Simulation summary

## coloradoite (HgTe), at 2 GPa
PBE+D3 results
remark: without LO-TO splitting
maximum zone-center phonon frequency (no LO-TO splitting): 122 cm^-1
measured: HgTe (zinc blende, F-43m): highest zone-centre phonon 116 cm⁻¹ (film, 1.5 K, resonant Raman scattering)

## orthorhombic strontium lead titanium oxide SrPbTi2O6 (Pmm2), +1.2% uniaxial strain along [010]
PBE results
maximum first-shell bond length around titanium: 2.047 Å
average lateral strain: -0.812 %